| crystal | symmetry | system | theory | result | experiment |
|---|---|---|---|---|---|
| hexagonal V2InN (vanadium indium nitride) | P6_3/mmc | (10-13) slab | r2SCAN | E_surf 1.7 J m-2 | - |
| NiAs-type ScTe (20-21) | - | - | r²SCAN+rVV10 | work function Φ 3.2 eV | - |
| NbPd9Cd2 | P4/mmm | - | r2SCAN | net magnetic moment μ 0.0 μB per atom | - |
| cubic PaHfTc2 intermetallic | Fm-3m | - | r2SCAN | surface energy for the energetically favored orientation and termination 1.39 J m-2; work function of the most stable termination of the lowest-energy surface 3.54 eV | - |
| triclinic Mn7F16 (manganese fluoride) | P-1 | - | r²SCAN+U | G-modulus 24 GPa; modulus of elasticity in tension 64 GPa | - |
| rhombohedral TaCo3 intermetallic | R-3m | - | r2SCAN | D_calc 12.54 g cm⁻³; formation energy with respect to competing phases 21 meV atom⁻¹; cohesive energy per atom 5.62 eV/atom; electronic DOS g(E_F) 0.75 per eV per atom | TaCo3 (α, Cu3Au type, Pm-3m): density 12.25 g/cm³ (X-ray density, metastable phase, X-ray diffraction) |
| orthorhombic Ca2Ga3 intermetallic | Cmcm | - | r2SCAN | D_calc 3.75 g cm⁻³; formation energy with respect to competing phases 183 meV atom⁻¹; cohesive energy per atom 2.93 eV/atom; electronic DOS g(E_F) 0.42 per eV per atom | - |
| triclinic Y35BiMo6O72 (yttrium bismuth molybdenum oxide) | P1 | - | r2SCAN | D_calc 5.44 g cm⁻³; formation energy with respect to competing phases 3 meV atom⁻¹; cohesive energy per atom 6.88 eV/atom | - |
| monoclinic Fe(C2H2N9)2·4H2O | P2_1/c | - | r²SCAN+rVV10 | volume 9 Å³ per atom | volume 9.56 Å³/atom (296 K, diffraction) |
| tetragonal Ba2SrB18 (barium strontium boride) | P4/mmm | interstitial nitrogen (N_i) | r2SCAN | interstitial nitrogen binding energy -1.20 eV; relaxation volume of one N interstitial 15.9 Å3; N-induced change in net cell magnetic moment (one atom added) 0.00 μ_B | - |
| tetragonal In2GaP3 (indium gallium phosphide) | I-4m2 | - | HSE06 | calculated band gap E_g 1.6 eV | - |
| tetragonal Ba3LaIn4 intermetallic | P4/mmm | - | PBEsol | volume 35 Å³ per atom | - |
| tetragonal AgMgGaTe3 (silver magnesium gallium telluride) | P-4 | (110) slab, against: water | r²SCAN+rVV10 | ionisation energy I at the semilocal level 5.34 eV; electron affinity E_ea calculated with a semilocal XC functional 4.25 eV | - |
| orthorhombic SrScNi intermetallic | Cmcm | - | r2SCAN | G-modulus 14 GPa; modulus of elasticity in tension 38 GPa | - |
| orthorhombic ScNiRu intermetallic | Imma | (110) slab, without spin polarization | r2SCAN | E_surf 2.2 J m-2 | - |
| tetragonal Al4C2SeS | I-4 | start: r²SCAN | G0W0@r²SCAN | smallest vertical quasi-particle gap at the G₀W₀ level with an r²SCAN reference 2.72 eV; minimum direct gap minus fundamental gap from G0W0 on top of r2SCAN 0.00 eV | - |
| tetragonal In4AsSe3 (112) | I4/mmm | - | PET-MAD | machine learning force field (MLFF) energy of nondissociative H2O adsorption at MLFF-relaxed geometries -0.45 eV | - |
| Au2InAlSe4 | I-4 | - | r²SCAN+rVV10 | D_calc 6.93 g cm⁻³; formation energy with respect to competing phases 121 meV atom⁻¹; cohesive energy per atom 3.53 eV/atom; electronic DOS g(E_F) 0.00 per eV per atom | - |
| hexagonal SrGa5 intermetallic | P6/mmm | (11-20) slab | r²SCAN+rVV10 | work function Φ 4.1 eV | - |
| monoclinic YTiNbO6 (yttrium titanium niobium oxide) | P2_1/c | - | HSE06 | calculated smallest direct band-gap energy E_g,dir 4.95 eV; calculated energy gap including spin-orbit interaction 4.95 eV | - |
| T2-MgAl2C2 | - | boron atom occupying a carbon lattice site (B_C) | the study of a defect (r²SCAN+rVV10, against HSE06's band edges) | defect formation energy at mid-gap under the most favorable growth conditions 1.11 eV | - |
| rhombohedral Cd7Pb2 intermetallic | R-3m | - | r2SCAN | formation energy 0.0 eV/atom | - |
| rhombohedral Ta8Os intermetallic | R-3 | - | r2SCAN | G-modulus 72 GPa; modulus of elasticity in tension 194 GPa | - |
| Zn3Mo2O9 | P21/m | - | an optimally tuned hybrid with spin-orbit coupling | calculated band gap E_g 5.4 eV | - |
| C6O2F4 | P21/c | (100) surface | r²SCAN+rVV10 | E_surf 0.1 J m-2 | - |
| zinc-blende ZnSe | F-43m | - | derived from r²SCAN, and from the RPA on the lowest face (on RPBE's orbitals, with r²SCAN's relaxation) | Griffith fracture toughness (RPA) 0.28 MPa √m | - |
| Y2Pt3In5 | Cmc21 | (041) surface | r2SCAN | E_surf 1.1 J m-2 | - |
| Rh2AlGe2 | P-3m1 | (11-20) surface | r2SCAN | work function Φ 4.8 eV | - |
| ZrMoSi | Pnma | (102) surface | LDA | E_surf 2.8 J m-2 | - |
| hexagonal Hf3SiN2 (10-12) | P6_3/mmc | - | PBEsol | E_surf 1.9 J m-2 | - |
| cubic MgCd3Te4 (magnesium cadmium telluride) | P-43m | - | r²SCAN+rVV10 | D_calc 5.28 g cm⁻³; formation energy with respect to competing phases 2 meV atom⁻¹; cohesive energy per atom 2.62 eV/atom | - |
| orthorhombic BiSbS3 (201) | Pnma | - | r²SCAN+rVV10 | E_surf 0.3 J m-2 | - |